Calculated properties

| Crystal | Symmetry | Case | Method | Remark | Result | observed |
|---|---|---|---|---|---|---|
| Pt<sub>3</sub>Pd | No. 221 | in the unit cell of Pt<sub>3</sub>Ag | DFT (r2SCAN) | without LO-TO splitting | highest phonon wavenumber at q = 0 (without LO–TO splitting) 188 1/cm | - |
| Cu<sub>3</sub>Ti | No. 225 | - | DFT-PBEsol | - | E<sub>form</sub> -0.07 eV atom⁻¹ | - |
| Zn<sub>4</sub>Te<sub>3</sub>O | No. 215 | - | hybrid DFT (HSE06) | - | E<sub>form</sub> -0.63 eV atom⁻¹ | - |
| CdZn2STe2 | I-4m2 | -3% uniaxial strain along [001] | vdW-DF-C09 | - | atomic volume 26.4 Å3/atom | - |
| Heusler NbNi<sub>2</sub>Sn | - | - | rMS-RPBEl | - | atomic volume 14.5 Å3/atom | volume 14.58 Å³/atom (diffraction) |
| Ru2CuAl | Pmmm | - | DFT-PBEsol | - | E<sub>form</sub> -0.04 eV atom⁻¹ | - |
| WHfNbO6 | P312 | - | rMS-RPBEl | - | atomic volume 11.7 Å3/atom | - |
| SnSiO<sub>3</sub> | No. 148 | - | DFT-PBEsol | - | hole effective mass (harmonic mean over directions) 0.448 m₀; Voigt–Reuss–Hill shear modulus 39.63 GPa; Young's modulus (Voigt–Reuss–Hill average) 93.74 GPa; single-crystal elastic constant C11 247.7 GPa; single-crystal elastic constant C12 69.86 GPa | - |